Computed values

monoclinic V<sub>4</sub>CN<sub>3</sub> in P2/m by MACE-MPA-0 (machine-learned potential) -> formation energy per atom -0.86 eV atom⁻¹
monoclinic Ni<sub>9</sub>Cu<sub>2</sub>Ag in C2/m by DFT-LDA (remark: doubtful: it includes the strain energy of another functional's geometry) -> mixing enthalpy with respect to R-3m Ni<sub>3</sub>Cu and R-3m Ni<sub>3</sub>Ag 4.568 meV per atom
tetragonal Nb<sub>7</sub>Au in P4/mmm by mBEEF -> mean atomic volume 17.4 Å3/atom
Mg4NiZn3 in P4/mmm by HSE06 hybrid DFT (remark: doubtful: it includes the strain energy of another functional's geometry) -> formation energy per atom -0.09 eV atom⁻¹
triclinic InBiTa<sub>2</sub>O<sub>8</sub> in P-1, under biaxial strain of -0.8% in the (001) plane by r2SCAN meta-GGA -> E<sub>strained</sub> − E<sub>unstrained</sub> 1.329 meV per atom, mean in-plane stress σ<sub>∥</sub> (positive = tensile) -2.130 GPa
trigonal CsSrAlI<sub>6</sub> in P312 by r2SCAN meta-GGA -> calculated bandgap 2.87 eV
trigonal ReWSe<sub>2</sub>Te<sub>2</sub> in P3m1 by MS-PBEl -> near-Fermi-level density of states (DOS, window half-width ≈ 0.2 eV) 0.524 states/eV per atom, DOS spin polarization near E<sub>F</sub> 34.42 %, largest on-site spin moment 0.601 μ_B
rhombohedral Ga<sub>2</sub>B<sub>2</sub>AsSb<sub>3</sub> in R3m by DFT (PBEsol) -> near-Fermi-level density of states (DOS, window half-width ≈ 0.2 eV) 0.088 states/eV per atom
hexagonal TiNi<sub>2</sub>Si in P6<sub>3</sub>/mmc by r2SCAN meta-GGA -> ρ(300 K) 38.7 μΩ cm
Ni3Si in Pm-3m by MACE-MPA-0 (machine-learned potential) -> lowest zone-centre optic mode frequency (negative when imaginary) 166.5 cm-1
orthorhombic ordered In<sub>0.25</sub>Ga<sub>0.5</sub>Al<sub>0.25</sub>As in Amm2 by DFT-LDA -> mean atomic volume 23.8 Å3/atom
orthorhombic NiAu<sub>2</sub>CuSn<sub>2</sub> in Immm, pressure: 4 GPa by DFT-LDA -> near-Fermi-level density of states (DOS, window half-width ≈ 0.2 eV) 0.417 states/eV per atom
monoclinic Sr<sub>2</sub>PdPtH<sub>8</sub> in C2/m by RPA@r2SCAN -> formation energy per atom -0.46 eV atom⁻¹
orthorhombic AuSn<sub>2</sub> in Pnnm, under biaxial strain of +3% in the (010) plane by DFT (PBEsol) -> mean atomic volume 25.3 Å3/atom; vs measured: unstrained AuSn2 (Pbca): volume = 23.88 Å³/atom (diffraction)
MgZn2Sc2O6 in R3m by DFT (PBEsol) -> bulk modulus 149 GPa
tetragonal SrPdIrGe<sub>2</sub> in I-4m2 by DFT (PBEsol) -> ρ(300 K) 32.3 μΩ cm
cubic LuCo<sub>4</sub>Ga in F-43m by HSE06 hybrid DFT -> near-Fermi-level density of states (DOS, window half-width ≈ 0.2 eV) 0.329 states/eV per atom, DOS spin polarization near E<sub>F</sub> 18.68 %, largest on-site spin moment 2.040 μ_B
SrNiC in P42/mmc by DFT (PBEsol) -> near-Fermi-level density of states (DOS, window half-width ≈ 0.4 eV) 0.475 states/eV per atom, maximum zone-centre phonon frequency ω<sub>max</sub> of the modelled cell 781.8 cm-1
ZrRhAl5 in P4/mmm by PET-OMAD-S (machine-learned potential) -> mean atomic volume 16.6 Å3/atom
tetragonal Ni<sub>2</sub>HfGe<sub>2</sub> in I4/mmm by optB88-vdW -> mean atomic volume 15.0 Å3/atom
β-Lu<sub>2</sub>Si<sub>2</sub>O<sub>7</sub> by HSE06 hybrid DFT -> calculated bandgap 6.54 eV; vs measured: optical gap = 7.15 eV (10 K, exciton peak in synchrotron VUV luminescence excitation)
orthorhombic Al<sub>2</sub>PSbO<sub>8</sub> in Cmmm by HSE06 hybrid DFT -> calculated direct band gap 4.151 eV
cubic Cd<sub>4</sub>LaY in F-43m by HSEsol -> lowest zone-centre optic mode frequency (negative when imaginary) 65.53 cm-1
PbZnSSe in P63mc, at 3 GPa by r2SCAN+rVV10 -> relative volume variation -5.591 %
RuLaSr2O6 in R-3 by GAM (remark: not the ground state) -> formation energy per atom -2.04 eV atom⁻¹
rhombohedral Zn<sub>2</sub>Ga<sub>2</sub>O<sub>5</sub> in R3m, under biaxial strain of -3% in the (10-10) plane by DFT (PBEsol) -> mean atomic volume 10.7 Å3/atom
Sn2Pb3GeTe6 in P1 by DFT (PBEsol) (remark: doubtful) -> directionally averaged hole effective mass (harmonic mean) 0.087 mₑ
monoclinic ordered Mg<sub>0.25</sub>Zn<sub>0.5</sub>Cd<sub>0.25</sub>Te in Pm by WC -> mean atomic volume 31.4 Å3/atom
rhombohedral SrIrCuZn in R3m by PBEsol+SOC -> near-Fermi-level density of states (DOS, window half-width ≈ 0.2 eV) 0.443 states/eV per atom
monoclinic KBiO<sub>2</sub> in C2/c, biaxially strained by +3% in the (010) plane, cell otherwise fixed by DFT (PBEsol) (remark: without LO-TO splitting) -> highest-frequency Γ mode without LO–TO splitting 511 cm-1
monoclinic ordered InSeBr<sub>0.5</sub>I<sub>0.5</sub> in Cm by DFT-LDA (remark: doubtful: it relaxed to a cell whose proportions differ from the given one's by over 8%) -> formation energy per atom -0.73 eV atom⁻¹
tetragonal ordered Cs<sub>0.5</sub>Rb<sub>0.5</sub>MgAs in P4mm by vdW-DF3-opt1 (remark: without LO-TO splitting) -> highest-frequency Γ mode without LO–TO splitting 286 cm-1